Computed values

YNbN2S (space group P-6m2) by PBEsol → atomic volume 14.5 Å³/atom
Ga4Te2SeS (space group P3m1, No. 156) by vdW-DF-C09 → atomic volume 26.8 Å³/atom
NiWSi4 (space group F222, No. 22) by PBEsol → atomic volume 13.1 Å³/atom
Ga4SbAs3 (space group R3m, No. 160) by GFN1-xTB (tight binding) → atomic volume 25.3 Å³/atom
HfWS3Se (space group P3m1, No. 156) by PBE+D3(BJ) → atomic volume 19.9 Å³/atom
SrHfO3 (space group Amm2) by PBE → atomic volume 14.4 Å³/atom
MoSeTe (space group P-3m1, No. 164) by PBE+D3(BJ) → atomic volume 21.8 Å³/atom
AgNbO3 (space group P4/mbm, No. 127), biaxially strained by +2% in the (001) plane by MACE-MPA-0 (machine-learned potential) → atomic volume 13.1 Å³/atom; vs experiment: unstrained AgNbO3 (Pbcm): volume 12.15 Å³/atom (292 K, diffraction)
GeSiO4 (space group P-421m), +2.4% biaxial strain in the (100) plane by rigid-ion Morse (force field) → atomic volume 9.1 Å³/atom
Pd2TeSe3 (space group P2_1, No. 4), +0.5% uniaxial deformation along [001] by PET-OMat-S (machine-learned potential) → atomic volume 21.8 Å³/atom
LaCo2As2 (space group I4/mmm) by PBE → atomic volume 17.4 Å³/atom; vs experiment: volume 17.21 Å³/atom (298 K, diffraction)
Ge2Sb2Se5 (space group Cm) by r²SCAN → atomic volume 26.7 Å³/atom